Computed values

selenium dioxide [Pmc21, orthorhombic], uniaxial strain ε = +3% along [010] / PET-OMAD-S+D3(BJ) (machine-learned potential) / cell volume per atom 13.6 A^3/atom; vs experimental value: unstrained SeO2 (P42/mbc): volume = 14.75 Å³/atom (286 K, diffraction)
GeNaO4Sc [I-4, tetragonal] / r2SCAN meta-GGA / cell volume per atom 16.1 A^3/atom
MoNi [Pmma] / MACE-MPA-0 (machine-learned potential) / cell volume per atom 13.1 A^3/atom
Bi2CdO6Pb [R3, rhombohedral] / SCAN+rVV10 / cell volume per atom 15.0 A^3/atom